According to PET-OMat-S (machine-learned potential), La<sub>2</sub>BaSe<sub>3</sub> (space group P-3m1) has an elastic constant C44 of 43.03 GPa, a Poisson's ratio (Hill average) of 0.284, a longitudinal speed of sound in a polycrystal of 3.908 km/s, a transverse speed of sound in a polycrystal of 2.144 km/s and an elastic Debye temperature of 226.7 K. According to MACE-MPA-0 (machine-learned potential), La2PbTiO6 (space group R-3) has a lowest optical phonon at the zone centre (negative if imaginary) of 47.25 cm⁻¹. At the r2SCAN+D4 level, Al<sub>3</sub>InSb<sub>4</sub> (space group Pmm2) (uniaxially strained by +1.6% along [100]) (remark: without LO-TO splitting) shows a highest zone-center phonon frequency of 330 cm-1. As measured, GaInCu2Te4 (alloy, I-42d) has a band gap of 1.27 eV (film, optical absorption). At the r2SCAN level, GaInCu<sub>2</sub>Te<sub>4</sub> (space group I-42m) (biaxial ε<sub>∥</sub> = +1.5%, (001) plane) shows a calculated smallest direct gap of 0.178 eV. According to PBEsol, SnGe<sub>2</sub>N<sub>4</sub> (space group Imma) (remark: without LO-TO splitting) has a highest zone-center phonon frequency of 776 cm-1. According to SG4, SnNbS<sub>2</sub>Se<sub>2</sub> (space group P-3m1) (biaxial ε<sub>∥</sub> = +2.4%, (0001) plane) has a calculated band gap of 0.00 eV. According to LDA (VWN), MgBa<sub>3</sub>O<sub>4</sub> (space group Cmmm) has a hole mass (harmonic mean over directions) of 0.835 m_e. At the r2SCAN level, Nb<sub>2</sub>MoHfGe<sub>2</sub> (space group I4mm) shows a calculated band gap of 0.00 eV. According to optB88-vdW, tetragonal SnO (under uniaxial strain of -3% in the [110] direction, other dimensions fixed) has an energy relative to the unstrained cell of 8.706 meV/atom and a uniaxial stress, positive in tension of -4.923 GPa. According to PBEsol, Sn<sub>4</sub>Ge<sub>3</sub>Si<sub>3</sub> (space group Imm2) has a formation energy of 0.10 eV/atom. According to LMBJ, AsF<sub>3</sub> (space group Pna2<sub>1</sub>) has a calculated smallest direct gap of 7.305 eV. According to r2SCAN, cubic GaSb (sheared by +2.25% between the [110] and [001] axes) has a lowest optical phonon at the zone centre (negative if imaginary) of 220.2 cm⁻¹.